First-principles data

compound & space group & case & theory & calculated width of the largest electronic gap close to E$_{F}$ [eV] & calculated occupied-unoccupied gap [eV] & experiment \\
\hline
Sc2S3 & R-3 & neutral Sc interstitial, 30-atom cell & r2SCAN & 1.311 & 0.000 & undoped Sc2S3 (Fddd): band gap = 2.53 eV (powder, diffuse reflection spectroscopy) \\